- EuPd2Pt2Ag in Imm2: HSE06 hybrid DFT V/N 18.3 Å³ per atom
- HfCoNiGa in Imm2: r2SCAN meta-GGA (remark: doubtful: the cells may be in different spin or electronic states, so their differences needn't come from the stated change) V/N 13.5 Å³ per atom
- Ba3SrAsSbBr2 in Pm: DFT (PBEsol) V/N 37.6 Å³ per atom
- HfMoS4 in Pm: SCAN+rVV10 V/N 19.6 Å³ per atom
- NaAlS2 in C2: DFT (PBEsol) V/N 32.5 Å³ per atom
- Pt4S3Se2Te3 in P3m1: optB88-vdW V/N 23.0 Å³ per atom
- WAlO4 in C2/m, +1% (001) biaxial strain: r2SCAN meta-GGA V/N 10.0 Å³ per atom; vs measured: unstrained WAlO4 (C2/m): volume 9.78 Å³/atom (diffraction)
- In3AsSeS in C2: HSE06 hybrid DFT V/N 23.3 Å³ per atom
- LaZrCo2Ga2 in P-3m1: DFT (PBEsol) V/N 18.1 Å³ per atom
- LaAuSi in Pmma: PET-OMAD-S (machine-learned potential) V/N 22.3 Å³ per atom
- MgSc3C in Pm-3m: r2SCAN-L V/N 19.4 Å³ per atom
- YAu2Tl in Fm-3m: SCAN V/N 21.5 Å³ per atom
- LaCuAl3 in Fmm2: HISS V/N 19.6 Å³ per atom
- CuPtCd4 in P4/mmm: PET-OMAD-S (machine-learned potential) V/N 20.4 Å³ per atom
- ScMo5 in C2/m, -0.75% biaxial strain in the (001) plane: HSEsol V/N 15.6 Å³ per atom
- CsBe4P3 in P4/mmm, +1% uniaxial strain parallel to [100]: MACE-MPA-0 (machine-learned potential) V/N 17.1 Å³ per atom
- Li2AcBSe4 in I-42m: DFT (PBEsol) V/N 21.1 Å³ per atom
- CaHP in Pnma: PET-MAD-S 1.6 (machine-learned potential) V/N 17.7 Å³ per atom
- kesterite CZTS, +2.4% (001) biaxial strain: HSE06 hybrid DFT V/N 20.6 Å³ per atom; vs measured: unstrained Cu2ZnSnS4 (I-4): volume 20.02 Å³/atom (293 K, diffraction)
- Y3Si2 in P4/mbm: PET-OMat-S (machine-learned potential) V/N 23.7 Å³ per atom
- BeS (beryllium sulfide) in P-3m1: r2SCAN+D3(BJ) V/N 15.6 Å³ per atom
- LiTcCl6 in C2/m: DFT-LDA V/N 20.0 Å³ per atom
- SrRh2Sn2 in I4/mmm: PET-OMAD-S (machine-learned potential) V/N 22.0 Å³ per atom
- ScHfNi2 in Cmmm: DFT (PBEsol) V/N 15.4 Å³ per atom